| Crystal | Space group | Functional | Result | experiment |
|---|---|---|---|---|
| yttrium trichloride | #12 | PBEsol | average volume per atom 32 Å³ per atom | volume 31.05 Å³/atom (diffraction) |
| rock salt titanium(III) nitride | - | revTPSS | TO phonon frequency at Γ 545 cm^-1 | - |
| vanadium aluminium carbide MAX phase | - | vdW-DF3-opt2 | longitudinal sound speed 8.52 km s⁻¹; transverse speed of sound 5.24 km s⁻¹; Debye temperature θ$_D$ 754 K | longitudinal speed of sound 7.989 km/s (polycrystal, ultrasonic speeds of sound), transverse speed of sound 4.913 km/s (211 MAX phase), Debye temperature 658 K (polycrystal, calorimetric, low-temperature heat capacity) |
| TiRh | P4/mmm | BLYP | net magnetic moment μ 0.0 μB/atom | - |
| rhombohedral bismuth iron oxide | - | r2SCAN, corrected for spin-orbit coupling | computed bandgap 1.9 eV | - |
| CrF2 | P21/c | r²SCAN | cohesive energy per atom 4.43 eV per atom | cohesive energy 4.75 eV per atom (heats of formation) |
| calcium metaniobate | #60 | revPBE | optical permittivity ε$_{opt}$ 4.55 | - |
| LaFe4Sb12 | Im-3 | vdW-DF3-opt2 | single-crystal elastic constant C33 199 GPa; single-crystal elastic constant C44 47.2 GPa; single-crystal elastic constant C66 47.2 GPa | - |